Simulation summary

- trigonal CsCu3S2 (P-3m1): HSE06 hybrid DFT theoretical E_g 2.2 eV
- orthorhombic Ba2CoSe2O6Cl2 (Pnnm), -0.5% strain applied along the [010] axis: MACE-MPA-0 (machine-learned potential) E_strained − E_unstrained 0.066 meV/atom, σ (uniaxial, tension positive) -0.227 GPa
- In2SeS (Pm), Pm order with 61% unlike pairs: PBE+D3(BJ) cell volume per atom 28 A^3/atom
- trigonal YScInN3 (P3m1), -2% strain applied along the [0001] axis: HSE06 hybrid DFT theoretical E_g 2.2 eV
- trigonal In4GaSc3N8 (P3m1): PET-OMAD-S (machine-learned potential) cell volume per atom 14 A^3/atom
- cubic Sr2HfPbO6 (Fm-3m): DFT (PBE) electron effective mass m* 0.31 m₀
- tetragonal BaCaSn2O6 (P4/mmm): r2SCAN meta-GGA (remark: doubtful) harmonic average of the effective mass of holes over crystal directions 1.718 m₀
- rhombohedral SrSn2As2 (R-3m), in the NaSn2As2 lattice: r2SCAN meta-GGA (remark: doubtful) near-Fermi-level density of states (DOS, window half-width ≈ 0.2 eV) 0.058 states/eV per atom
- WMoTe4, sheet, -1.2% biaxial strain in its plane: Stillinger-Weber (force field) E_strained − E_unstrained 3.501 meV/atom, mean in-plane stress (σ_xx + σ_yy)/2 (negative in compression) -1.310 N/m
- orthorhombic WMoSe2Te2 (Imm2), +3% [001] uniaxial strain, lateral dimensions fixed: PBE+D3(BJ) theoretical minimum direct energy gap 0.906 eV
- rhombohedral GaBPSb (R3m): DFT (PBE) (remark: without LO-TO splitting) highest-frequency Γ mode without LO–TO splitting 672 cm-1
- monoclinic ZrSnGe4Si2O16 (Cm), -2.4% [001] uniaxial strain, lateral dimensions fixed: rigid-ion Morse (force field) E_strained − E_unstrained 8.774 meV/atom, σ (uniaxial, tension positive) -12.28 GPa
- tetragonal BaCaHf2O6 (P4mm): DFT-LDA (remark: doubtful: it includes the strain energy of another functional's geometry) formation energy from the elements -3.6 eV/atom
- Ce2O2S (P-3m1): DFT (PBE) near-Fermi-level density of states (DOS, window half-width ≈ 0.2 eV) 1.809 states/eV per atom, spin polarisation near the Fermi level 97.86 %, maximum atom-resolved spin moment 0.881 μB
- tetragonal SnGe3 (P-4m2): LAK cell volume per atom 27 A^3/atom
- rhombohedral CaZrPd4Bi2 (R-3m), +1.5% (0001) biaxial strain: DFT (PBEsol) lattice strain perpendicular to the (0001) planes -1.513 %
- GaAl2Sb3 (I-4m2), +0.5% uniaxial strain along [001]: PBE0 theoretical E_g 2.1 eV
- cubic Ni4TiSiO8 (F-43m): MACE-MPA-0 (machine-learned potential) polycrystalline longitudinal sound velocity 7.304 km/s, isotropic aggregate V_S 3.828 km/s, elastic-constant Debye temperature T_D 589.1 K
- CsZrCl3 (P63/mmc): DFT (PBE) ρ 3.602 g/cm³, ⟨d_NN⟩ 2.858 Å, lattice parameter a 7.920 Å, c-axis lattice parameter 5.609 Å, ⟨d_NN⟩ (Zr site, 8-fold coordination) 2.700 Å
- WO3 (Cmcm), -1% uniaxial strain along [100]: MACE-MPA-0 (machine-learned potential) cell volume per atom 14 A^3/atom [expt.: unstrained WO3 (P21/c): volume = 13.24 Å³/atom (diffraction)]
- tetragonal ZrHfN2 (P4/mmm): DFT (PBE) stiffness matrix element C13 112.9 GPa, stiffness matrix element C33 562.0 GPa, stiffness matrix element C44 117.4 GPa, intraband plasma frequency ω_p (isotropic average) 8.896 eV, in-plane Drude plasma frequency 8.911 eV, intraband plasma energy for polarisation parallel to the c axis 8.866 eV
- SnMoS2Se2 (Cm): rev-vdW-DF2 lattice parameter a 12.10 Å, unit-cell parameter b 3.348 Å, c-axis lattice parameter 6.575 Å, ρ 5.561 g/cm³, ⟨d_NN⟩ 2.507 Å, lattice angle β of the conventional cell 101.7 °
- monoclinic K4AgAuP2 (C2/m), ordered, space group C2/m, 33% unlike pairs: DFT (PBE) (remark: doubtful: it includes the strain energy of another functional's geometry) energy relative to the C2/m ordering with 100% unlike pairs 1.022 meV/atom
- orthorhombic WTi2VO8 (Pmmm), -0.5% strain applied along the [100] axis: DFT (PBE) net spin moment 0.2 Bohr magnetons per atom
- trigonal CdHgSbCl (P3m1), under 0.5 GPa pressure: revPBE+D3(BJ) cell volume per atom 33 A^3/atom
- Pb3S2Se (I4/mmm), +1.5% uniaxial strain along [001]: PET-OMAD-S (machine-learned potential) cell volume per atom 27 A^3/atom
- Te3MoO12 (R-3), +0.5% biaxial strain in the (0001) plane: DFT (PBE) lattice strain perpendicular to the (0001) planes -0.357 %
- orthorhombic GaAlP2 (Pmc2_1): AM05 harmonic average of the effective mass of holes over crystal directions 0.347 m₀
- cubic antiperovskite Ba3NBi: DFT (PBEsol) lowest zone-center optical phonon frequency (negative if imaginary) -176.1 cm-1
- PtSe2, two-dimensional structure, +2.4% equibiaxial in-plane strain: PET-OMAD-S (machine-learned potential) E_strained − E_unstrained 9.868 meV/atom, mean in-plane stress (σ_xx + σ_yy)/2 (negative in compression) 1.635 N/m
- orthorhombic Pb2ScNbO6 (Pmm2), in the Ca2ScNbO6 lattice: DFT (PBEsol) ⟨d_NN⟩ 2.024 Å, ⟨d_NN⟩ (Pb site, 6-fold coordination) 2.592 Å
- trigonal TaMo3N4 (P-3m1): PET-OMat-S (machine-learned potential) stiffness matrix element C44 220.3 GPa, Poisson's ratio from the Hill-averaged bulk and shear moduli 0.255, polycrystalline longitudinal sound velocity 7.668 km/s, isotropic aggregate V_S 4.398 km/s, elastic-constant Debye temperature T_D 668.7 K